Calculated properties

[SevenNet-0 (machine-learned potential)] IrNi2Si6 (P-3m1) (remark: without LO-TO splitting): ω_max(Γ) = 353 1/cm
[r2SCAN] wurtzite gallium nitride (remark: without LO-TO splitting): ω_max(Γ) = 697 1/cm; vs measured: highest zone-centre phonon = 692 cm⁻¹ (300 K, inelastic x-ray scattering)
[PBEsol] MgZnSSe (R3m): atomic volume = 18.4 A^3/atom
[GW (G0W0@PBE)] ordered Mg0.5Zn0.5Se (P-4m2): calculated direct gap Eg,dir = 2.728 eV
[r2SCAN] La2SSe2 (P-6m2), -1.5% biaxial strain in the (10-10) plane, other dimensions held: E(ε) − E(0) = 5.714 meV per atom, half-trace of the in-plane stress tensor (compression negative) = -1.764 GPa
[PBE] TaNb6N7 (P-6m2), +1.2% equibiaxial strain in (0001): atomic volume = 11.2 A^3/atom
[PBEsol] MnFe2Ni3 (P4/mmm), +1% equibiaxial strain in (001): N(E) within ~0.2 eV of EF = 1.026 states/eV per atom, DOS spin polarization near EF = 22.51 %, maximum spin magnetic moment on a single atom = 2.525 μB, E(ε) − E(0) = 2.012 meV per atom, half-trace of the in-plane stress tensor (compression negative) = 2.992 GPa
[PBE] HfV6Al6 (P6/mmm): cell length a = 5.117 Å, c-axis length = 9.055 Å
[PBEsol] WSeTe, freestanding sheet, in-plane εxx = εyy = +1% (remark: doubtful): electron affinity χ = 3.99 eV
[Stillinger-Weber (force field)] ordered ZnS0.5Se0.5 (P3m1), -4.5% equibiaxial strain in (0001): E(ε) − E(0) = 48.79 meV per atom, half-trace of the in-plane stress tensor (compression negative) = -9.900 GPa
[PBEsol] Zr3C (R-3c): atomic volume = 18.4 A^3/atom
[PET-MAD-S 1.6 (machine-learned potential)] Zr4VC5 (R-3m), +0.75% equibiaxial strain in (0001): E(ε) − E(0) = 2.087 meV per atom, half-trace of the in-plane stress tensor (compression negative) = 3.609 GPa